## KYMg4Se6 in P-3m1
HSE06 results
calculated least direct gap: 3.22 eV

## Y2BaSi3O10 in No. 11
HSE06 results
volume: 13.6 Å³ per atom
measured: volume = 13.51 Å³/atom (293 K, diffraction)

## Sn2CuLiTe2Se in No. 160
HSE06 results
magnetic moment: 0.00 μB per atom

## PdNiO2 in No. 47
r2SCAN+U results
magnetic moment: 0.00 μB per atom

## VNbAl4Li2N8 in No. 4, (10-1) facet
r²SCAN results
surface energy: 1.79 J/m²

## W2TaSi5 in No. 123
r²SCAN results
formation energy: -0.17 eV per atom

## W4PbO12 in No. 229, (110) facet, another cut
r²SCAN results
surface energy: 2.23 J/m²

## GaInAg2Te3Se in No. 1, (10-1) facet
r²SCAN results
surface energy: 0.29 J/m²

## Rh2Fe3TeSe12 in No. 10
r²SCAN results
calculated least direct gap: 0.45 eV

## CaRbI3 in No. 62
HSE06 results
calculated least direct gap: 4.53 eV

## CuSi2N3 in No. 44, temperature: 300
r²SCAN results
mean lattice thermal conductivity with one isotope of each element at 300 K by the Boltzmann equation in r2SCAN: 22.95 W/(m K)
share of the heat-carrying phonons' scattering that is by four-phonon collisions at 300 K by the Boltzmann equation in r2SCAN: 15.4 %
free path beyond which half of the heat is carried at 300 K by the Boltzmann equation in r2SCAN: 109.7 nm

## Sc3As2Te in No. 164, (01-12) facet
PBEsol results
surface energy: 0.69 J/m²